Relaxed structures from a DFT study of In on Mg's site in MgF2 (P42/mnm)

They can include metastable forms and reference structures, such as a clean host or a free molecule. Learned potentials proposed many of the starting structures, and made any amorphous part.

A periodic cell (F52InMg25, charge -1), relaxed in r2SCAN with forces of up to 0.20 eV/Å left:
78
Lattice="9.2388 0 -3.0447 0 4.6194 -9.1341 4.6194 9.2388 0" pbc="T T T"
Mg 6.862 6.961 -10.617
F 10.151 8.317 -10.618
F 8.335 10.099 -10.642
Mg 11.463 11.476 -10.612
F 10.109 12.927 -10.606
F 8.166 5.666 -10.199
Mg 4.575 4.654 -9.13
F 10.664 6.048 -9.11
F 5.89 6.107 -9.086
F 1.687 6.236 -9.141
F 7.753 7.929 -9.09
F 3.312 7.95 -9.138
Mg 9.227 9.2 -9.117
Mg 4.65 9.324 -9.139
F 10.601 10.6 -9.094
F 6.045 10.683 -9.138
F 12.416 12.438 -9.112
F 7.833 12.465 -9.133
Mg 9.23 4.62 -9.022
F 12.955 10.17 -7.697
F 5.513 3.728 -7.645
F 3.724 5.543 -7.56
Mg 6.911 6.937 -7.607
Mg 2.391 7.001 -7.579
F 10.138 8.315 -7.596
F 5.539 8.364 -7.619
F 8.333 10.128 -7.622
F 3.708 10.156 -7.591
Mg 6.987 11.528 -7.579
Mg 11.53 11.551 -7.607
F 8.32 5.558 -7.53
F 1.057 3.575 -7.153
F 7.739 3.317 -6.123
Mg 4.645 4.612 -6.091
Mg 9.212 4.6 -6.062
F 6.023 6.018 -6.087
F 10.62 5.983 -6.119
F 7.84 7.839 -6.091
F 3.243 7.873 -6.058
Mg 9.218 9.245 -6.088
Mg 4.651 9.257 -6.116
F 6.124 10.542 -6.056
F 10.52 10.707 -6.134
F 3.341 3.152 -6.045
F 12.802 10.284 -5.033
Mg 2.333 2.305 -4.572
Mg 6.875 2.33 -4.6
F 5.53 3.73 -4.556
F 10.155 3.699 -4.586
F 3.725 5.542 -4.583
F 8.325 5.493 -4.559
Mg 2.312 6.928 -4.567
Mg 6.953 6.92 -4.571
Mg 11.473 6.856 -4.6
F 5.544 8.299 -4.647
F 10.141 8.315 -4.617
F 0.909 3.687 -4.481
F 8.351 10.129 -4.534
Mg 4.634 9.236 -3.156
F 1.448 1.418 -3.066
F 3.263 3.257 -3.084
Mg 4.636 4.658 -3.061
F 6.109 5.93 -3.088
F 3.2 7.808 -3.069
F 7.971 7.752 -3.092
In 9.235 0.006 -3.045
F 6.03 1.393 -3.046
F 7.818 3.175 -3.04
Mg 9.213 4.534 -3.039
F 10.55 5.908 -3.041
F 12.184 7.615 -3.037
Mg 9.288 9.203 -3.048
F 5.694 8.194 -1.971
F 3.756 0.93 -1.573
Mg 2.402 2.381 -1.566
F 3.711 5.54 -1.561
Mg 7 6.897 -1.56
F 5.528 3.76 -1.537
